First-principles data

* trigonal CaMn₂Sb₂ (space group No. 164): r2SCAN+rVV10 highest magnetic moment on any atom 4.22 μ_B, μ0M 0.00 T [measured: ordered moment = 2.8 μB (trigonal CaAl2Si2-type, for Mn, neutron diffraction)]
* Gd3YTa12O36 (space group Cm): r2SCAN meta-GGA (remark: the magnetic order is undecided) highest magnetic moment on any atom 6.89 μ_B, μ0M 0.13 T, min(E_non-FM) − EFM 0.0 meV per magnetic atom
* triclinic Cu₅O₂(PO₄)₂ (space group No. 2): r2SCAN+U highest magnetic moment on any atom 0.70 μ_B, μ0M 0.00 T, min(E_non-FM) − EFM -15.8 meV per magnetic atom
* Pb2MnWO6 (space group Fm-3m): r2SCAN+U highest magnetic moment on any atom 4.19 μ_B, μ0M 0.00 T, min(E_non-FM) − EFM -10 meV per magnetic atom
* cubic Ti₆Fe₇Al₁₇ (space group No. 225): r2SCAN meta-GGA highest magnetic moment on any atom 2.20 μ_B, μ0M 0.05 T, absolute spin polarisation at the Fermi level 24 %, min(E_non-FM) − EFM -110.1 meV per magnetic atom
* monoclinic Cs₇MgPd₄I₂₄ (space group No. 8): r2SCAN meta-GGA (remark: the magnetic order is undecided) highest magnetic moment on any atom 0.07 μ_B, μ0M 0.00 T, absolute spin polarisation at the Fermi level 5 %
* rhombohedral MnF₃ (space group No. 167): r2SCAN meta-GGA highest magnetic moment on any atom 3.35 μ_B, μ0M 0.86 T, absolute spin polarisation at the Fermi level 100 %, min(E_non-FM) − EFM 22.6 meV per magnetic atom [measured: MnF3 (monoclinic, C2/c): ordered moment = 4 μB (for Mn, 4.2 K)]
* hexagonal YNb₄S₈ (space group No. 194): r2SCAN meta-GGA (remark: the magnetic order is undecided) highest magnetic moment on any atom 0.08 μ_B, μ0M 0.02 T, absolute spin polarisation at the Fermi level 22 %, min(E_non-FM) − EFM 1.2 meV per magnetic atom